DFT results

Crystal, Symmetry, System, Theory, Remark, Result, lab value
trigonal MoZr2TiN4, P3m1, -, HSEsol, -, calculated band-gap energy 0.0 eV, -
orthorhombic ordered Cd0.5Zn0.5Se0.5Te0.5, I2_12_12_1, at a pressure of 6 GPa, DD-r²SCANH, -, "calculated direct gap E_g,dir 2.129 eV", -
rhombohedral RhSrF6, R-3, same cell size and shape as CaRhF6, GGA-PBEsol, -, magnetic moment 0.1 Bohr magnetons per atom, -
orthorhombic CuNiRhHf, Pmmm, -, r²SCAN, -, lattice parameter a 3.596 Å; b-axis length 3.886 Å; unit cell dimension c 3.952 Å; crystallographic density D_x 12.14 g cm⁻³; mean NN distance 2.647 Å; shortest Cu nearest-neighbour distance 2.647 Å, -
trigonal ordered In0.25Al0.75N, P3m1, (0001) plane strained biaxially by +0.8%, PET-MAD-S 1.6+D3(BJ) (machine-learned potential), -, mean atomic volume 12 Å³ per atom, -
RbLiGeF6, P312, -, PET-MAD-S 1.6 (machine-learned potential), -, bulk modulus B_0 31 GPa, -
YZr3N4, Pm-3m, -, GGA-PBEsol, -, EPC constant λ 0.598; electron mean free path at room temperature 6.555 nm, -
tetragonal ordered Sn0.3Si0.7, I-4m2, -, r²SCAN+rVV10, -, density of electronic states g(E) within roughly 0.2 eV on either side of the Fermi level 0.121 states/eV per atom, -
L12 Pt3Cr, Pm-3m, (001) plane strained biaxially by -0.75%, r²SCAN, -, mean atomic volume 15 Å³ per atom, unstrained Pt3Cr (Pm-3m): volume = 14.52 Å³/atom (diffraction)
tetragonal InTi3, I4/mmm, -, MACE-MPA-0 (machine-learned potential), without LO-TO splitting, highest optical phonon frequency at Γ 193 cm^-1, -
tetragonal Cu2MgGeTe4, I-42m, -, vdW-DF-cx, -, mean atomic volume 29 Å³ per atom, -
HfPdAgGa, F-43m, -, vdW-DF2, -, formation energy per atom -0.3 eV per atom, -
triclinic Ta2BiInO8, P-1, (001) plane strained biaxially by +1.6%, HSE, -, lattice parameter a 5.447 Å; b-axis length 7.725 Å; unit cell dimension c 7.560 Å; crystallographic density D_x 8.677 g cm⁻³; mean NN distance 1.986 Å; shortest Bi nearest-neighbour distance 2.216 Å, -
monoclinic GaSe, C2/m, -, HSE06+D3(BJ), -, "calculated direct gap E_g,dir 2.104 eV", "GaSe (phase not stated): smallest direct gap = 2.11 eV (77 K, at zone centre, electroreflectance)"
Ag2Sn, P-1, -, SevenNet-l3i5 (machine-learned potential), -, mean atomic volume 20 Å³ per atom, -
rhombohedral TaCuO3, R-3, -, mTASK, doubtful, hole conductivity effective mass (directional harmonic mean) 5.607 m_e, -
trigonal ordered Si0.5Sn0.5, P3m1, (10-10) plane strained biaxially by +2.4%, SevenNet-0 (machine-learned potential), -, mean atomic volume 28 Å³ per atom, -
rhombohedral P2S3, R-3m, -, HSE06+D3, -, crystallographic density D_x 2.967 g cm⁻³; mean NN distance 2.379 Å; lattice parameter a 3.399 Å; unit cell dimension c 26.53 Å; mean P-site bond distance (CN = 6) 2.428 Å, -
monoclinic Mg3Ca3N4, C2, -, MACE-MPA-0+D3(BJ) (machine-learned potential), -, maximum zone-centre vibrational frequency of the computational cell 509.1 cm^-1, -
K2RbSc3Se6, Cm, -, PET-MAD-S 1.6+D3(BJ) (machine-learned potential), -, formation energy per atom -1.9 eV per atom, -
rhombohedral ordered Sn0.5Ge0.25Si0.25, R3m, -, r²SCAN, -, formation energy per atom 0.1 eV per atom, -
NiAuIn2, R3m, -, r²SCAN, -, mean atomic volume 20 Å³ per atom, -
Pb5S4Se, C2/m, -, B1WC, -, "calculated direct gap E_g,dir 0.920 eV", -
chalcopyrite CuGaSe2, I-42d, -0.5% biaxial strain in the (100) plane, HSE, without LO-TO splitting, highest optical phonon frequency at Γ 249 cm^-1, unstrained CuGaSe2 (I-42d): highest zone-centre phonon = 257 cm⁻¹ (polarised infrared reflectivity)
hexagonal TaN, P-62m, (0001) plane strained biaxially by +1.6%, r²SCAN, -, mean atomic volume 12 Å³ per atom, unstrained TaN (P-62m): volume = 11.34 Å³/atom (diffraction)
monoclinic ordered FrKBr1.5Cl0.5, Pm, -, GGA-PBEsol, -, ε(0) 6, -
rhombohedral Pt2Mo3Ta3, R32, -, EAM (force field), -, "speed of sound (shear waves, polycrystal) 2.338 km/s; Debye temperature from elastic constants 304.5 K", -
tetragonal Tl2CuAgS4, I-42m, (001) plane strained biaxially by +2.4%, GGA-PBEsol, without LO-TO splitting, highest optical phonon frequency at Γ 284 cm^-1, -
monoclinic TaTi2GeSi5, C2, -, PBEsol+DMFT, -, calculated band-gap energy 0.0 eV, -
H2As2ZrO6, P-3, -, r²SCAN+D3(BJ), -, electron effective mass m* 1.26 m_e, -
AlB3As4, R3m, at 5 GPa, r²SCAN, without LO-TO splitting, highest optical phonon frequency at Γ 711 cm^-1, -
trigonal Ag2SrSe2, P-3m1, -, HISS+SOC, -, lowest zone-center optical phonon frequency (negative if imaginary) 54.98 cm^-1, -